First-principles data

Q: What does G0W0 with the Bethe-Salpeter equation (from r2SCAN) give for Ba5Nb2O10 [Cmc21]?
A: The theoretical optical gap by G0W0 and the Bethe-Salpeter equation is 4.06 eV, the energy of the lowest direct exciton by G0W0 and the Bethe-Salpeter equation is 4.09 eV and the theoretical binding energy of the exciton that the optical gap counts is 0.60 eV.

Q: What does G0W0 with the Bethe-Salpeter equation (from r2SCAN) give for GaNbO4 [C2/m] (remark: estimated for the indirect exciton, with the direct one at 4.81 eV)?
A: The theoretical optical gap by G0W0 and the Bethe-Salpeter equation is 4.59 eV.

Task: estimate the G0W0 with the Bethe-Salpeter equation (from r2SCAN) result for Lu2CaO4 [Pnma].
Answer: theoretical optical gap by G0W0 and the Bethe-Salpeter equation 5.70 eV, energy of the lowest direct exciton by G0W0 and the Bethe-Salpeter equation 5.70 eV and theoretical binding energy of the exciton that the optical gap counts 0.46 eV

Task: estimate the G0W0 with the Bethe-Salpeter equation (from r2SCAN) result for Na2SiTeO6 [R3] (remark: estimated for the indirect exciton, with the direct one at 5.54 eV).
Answer: theoretical optical gap by G0W0 and the Bethe-Salpeter equation 5.40 eV

Task: estimate the G0W0 with the Wannier-Mott model (from r2SCAN) result for Ba3AsP2 [P-62m] (remark: with the binding by the Wannier-Mott model).
Answer: theoretical optical gap by G0W0 and the Bethe-Salpeter equation 1.45 eV and energy of the lowest direct exciton by G0W0 and the Bethe-Salpeter equation 1.50 eV

Q: What does G0W0 with the Bethe-Salpeter equation (from r2SCAN) give for W2Ba3O9 [R-3c]?
A: The theoretical optical gap by G0W0 and the Bethe-Salpeter equation is 4.35 eV, the energy of the lowest direct exciton by G0W0 and the Bethe-Salpeter equation is 4.40 eV and the theoretical binding energy of the exciton that the optical gap counts is 1.29 eV.

Task: estimate the G0W0 with the Bethe-Salpeter equation (from r2SCAN) result for In2C3N6 [R-3c].
Answer: theoretical optical gap by G0W0 and the Bethe-Salpeter equation 3.69 eV, energy of the lowest direct exciton by G0W0 and the Bethe-Salpeter equation 3.69 eV and theoretical binding energy of the exciton that the optical gap counts 0.57 eV

Q: What does G0W0 with the Wannier-Mott model (from r2SCAN) give for Cd3HgSe4 [P-43m] (remark: with the binding by the Wannier-Mott model)?
A: The theoretical optical gap by G0W0 and the Bethe-Salpeter equation is 1.13 eV and the energy of the lowest direct exciton by G0W0 and the Bethe-Salpeter equation is 1.13 eV.

Q: What does G0W0 with the Bethe-Salpeter equation (from r2SCAN) give for fergusonite TaLuO4 [C2/c] (remark: estimated for the indirect exciton, with the direct one at 5.56 eV)?
A: The theoretical optical gap by G0W0 and the Bethe-Salpeter equation is 5.42 eV.

Task: estimate the G0W0 with the Bethe-Salpeter equation (from r2SCAN) result for YAsO3 [P21/m] (remark: estimated for the indirect exciton, with the direct one at 4.19 eV).
Answer: theoretical optical gap by G0W0 and the Bethe-Salpeter equation 4.09 eV

Q: What does G0W0 with the Bethe-Salpeter equation (from r2SCAN) give for TiMg6O8 [Fm-3m]?
A: The theoretical optical gap by G0W0 and the Bethe-Salpeter equation is 4.74 eV, the energy of the lowest direct exciton by G0W0 and the Bethe-Salpeter equation is 4.77 eV and the theoretical binding energy of the exciton that the optical gap counts is 1.96 eV.

Q: What does G0W0 with the Wannier-Mott model (from r2SCAN) give for CdSnO3 [Pnma] (remark: with the binding by the Wannier-Mott model)?
A: The theoretical optical gap by G0W0 and the Bethe-Salpeter equation is 2.72 eV and the energy of the lowest direct exciton by G0W0 and the Bethe-Salpeter equation is 2.72 eV.
Experimentally, CdSnO3 (Pnma) has a band gap of 3.0 eV (powder).

Q: What does G0W0 with the Bethe-Salpeter equation (from r2SCAN) give for MgZrO3 [R3c]?
A: The theoretical optical gap by G0W0 and the Bethe-Salpeter equation is 6.23 eV, the energy of the lowest direct exciton by G0W0 and the Bethe-Salpeter equation is 6.24 eV and the theoretical binding energy of the exciton that the optical gap counts is 0.99 eV.

Task: estimate the G0W0 with the Bethe-Salpeter equation (from r2SCAN) result for Mg2C3 [Pnnm] (remark: estimated for the indirect exciton, with the direct one at 3.56 eV).
Answer: theoretical optical gap by G0W0 and the Bethe-Salpeter equation 2.48 eV

Task: estimate the G0W0 with the Bethe-Salpeter equation (from r2SCAN) result for Ca2BeSi2O7 [P-421m] (remark: estimated for the indirect exciton, with the direct one at 7.78 eV).
Answer: theoretical optical gap by G0W0 and the Bethe-Salpeter equation 7.48 eV

Q: What does G0W0 with the Bethe-Salpeter equation (from r2SCAN) give for AlInS3 [P61] (remark: estimated for the indirect exciton, with the direct one at 3.66 eV)?
A: The theoretical optical gap by G0W0 and the Bethe-Salpeter equation is 3.58 eV.

Task: estimate the G0W0 with the Wannier-Mott model (from r2SCAN) result for ZnErAsO [P4/nmm] (remark: with the binding by the Wannier-Mott model; 4f levels left out).
Answer: theoretical optical gap by G0W0 and the Bethe-Salpeter equation 2.05 eV and energy of the lowest direct exciton by G0W0 and the Bethe-Salpeter equation 2.05 eV

Q: What does G0W0 with the Bethe-Salpeter equation (from r2SCAN) give for AuAsO4 [C2/c]?
A: The theoretical optical gap by G0W0 and the Bethe-Salpeter equation is 2.65 eV, the energy of the lowest direct exciton by G0W0 and the Bethe-Salpeter equation is 2.70 eV and the theoretical binding energy of the exciton that the optical gap counts is 1.65 eV.

Task: estimate the G0W0 with the Wannier-Mott model (from r2SCAN) result for alacranite (As8S9) (remark: with the binding by the Wannier-Mott model).
Answer: theoretical optical gap by G0W0 and the Bethe-Salpeter equation 2.63 eV and energy of the lowest direct exciton by G0W0 and the Bethe-Salpeter equation 2.63 eV

Task: estimate the G0W0 with the Bethe-Salpeter equation (from r2SCAN) result for Zn2SiO4 phase IV.
Answer: theoretical optical gap by G0W0 and the Bethe-Salpeter equation 5.10 eV, energy of the lowest direct exciton by G0W0 and the Bethe-Salpeter equation 5.10 eV and theoretical binding energy of the exciton that the optical gap counts 0.52 eV
Measurements on Zn2SiO4 (willemite, R-3) find a band gap of 5.4 eV.

Q: What does G0W0 with the Bethe-Salpeter equation (from r2SCAN) give for CaGe4O9 [C2]?
A: The theoretical optical gap by G0W0 and the Bethe-Salpeter equation is 5.65 eV, the energy of the lowest direct exciton by G0W0 and the Bethe-Salpeter equation is 5.65 eV and the theoretical binding energy of the exciton that the optical gap counts is 0.46 eV.

Q: What does G0W0 with the Bethe-Salpeter equation (from r2SCAN) give for Hf3GeO8 [I-42m] (remark: estimated for the indirect exciton, with the direct one at 6.39 eV)?
A: The theoretical optical gap by G0W0 and the Bethe-Salpeter equation is 6.18 eV.

Q: What does G0W0 with the Bethe-Salpeter equation (from r2SCAN) give for CdAs2O6 [P-31m] (remark: estimated for the indirect exciton, with the direct one at 5.08 eV)?
A: The theoretical optical gap by G0W0 and the Bethe-Salpeter equation is 4.62 eV.

Task: estimate the G0W0 with the Bethe-Salpeter equation (from r2SCAN) result for BaSb2B2O7 [R32] (remark: estimated for the indirect exciton, with the direct one at 4.42 eV).
Answer: theoretical optical gap by G0W0 and the Bethe-Salpeter equation 3.86 eV

Q: What does G0W0 with the Bethe-Salpeter equation (from r2SCAN) give for Li2GeO3 [Cmc21]?
A: The theoretical optical gap by G0W0 and the Bethe-Salpeter equation is 6.10 eV, the energy of the lowest direct exciton by G0W0 and the Bethe-Salpeter equation is 6.13 eV and the theoretical binding energy of the exciton that the optical gap counts is 0.90 eV.
Measurements on it find an optical gap of 6.0 eV.

Q: What does G0W0 with the Bethe-Salpeter equation (from r2SCAN) give for La4Ba3O9 [R3]?
A: The theoretical optical gap by G0W0 and the Bethe-Salpeter equation is 4.44 eV, the energy of the lowest direct exciton by G0W0 and the Bethe-Salpeter equation is 4.44 eV and the theoretical binding energy of the exciton that the optical gap counts is 0.43 eV.

Q: What does G0W0 with the Bethe-Salpeter equation (from r2SCAN) give for Li6Zr2O7 [C2/c]?
A: The theoretical optical gap by G0W0 and the Bethe-Salpeter equation is 5.82 eV, the energy of the lowest direct exciton by G0W0 and the Bethe-Salpeter equation is 5.87 eV and the theoretical binding energy of the exciton that the optical gap counts is 0.76 eV.

Q: What does G0W0 with the Wannier-Mott model (from r2SCAN) give for InGa3N4 [Cm] (remark: with the binding by the Wannier-Mott model)?
A: The theoretical optical gap by G0W0 and the Bethe-Salpeter equation is 2.27 eV.
In experiments on In0.25Ga0.75N (alloy, wurtzite, P63mc), the band gap is 2.71 eV (film, spectroscopic ellipsometry).

Task: estimate the G0W0 with the Wannier-Mott model (from r2SCAN) result for C40 CrSi2 [P6222] (remark: estimated for the indirect exciton, with the direct one at 0.73 eV, and with the binding by the Wannier-Mott model).
Answer: theoretical optical gap by G0W0 and the Bethe-Salpeter equation 0.51 eV
Measurements on it find a band gap of 0.35 eV.

Task: estimate the G0W0 with the Bethe-Salpeter equation (from r2SCAN) result for Mg8Cd3SnS12 [P1] (remark: estimated for the indirect exciton, with the direct one at 2.59 eV).
Answer: theoretical optical gap by G0W0 and the Bethe-Salpeter equation 2.24 eV

Q: What does G0W0 with the Bethe-Salpeter equation (from r2SCAN) give for orthorhombic VInO4?
A: The theoretical optical gap by G0W0 and the Bethe-Salpeter equation is 4.09 eV, the energy of the lowest direct exciton by G0W0 and the Bethe-Salpeter equation is 4.09 eV and the theoretical binding energy of the exciton that the optical gap counts is 1.28 eV.

Q: What does G0W0 with the Bethe-Salpeter equation (from r2SCAN) give for inverse spinel In2MgO4 [Imma]?
A: The theoretical optical gap by G0W0 and the Bethe-Salpeter equation is 3.31 eV, the energy of the lowest direct exciton by G0W0 and the Bethe-Salpeter equation is 3.31 eV and the theoretical binding energy of the exciton that the optical gap counts is 0.21 eV.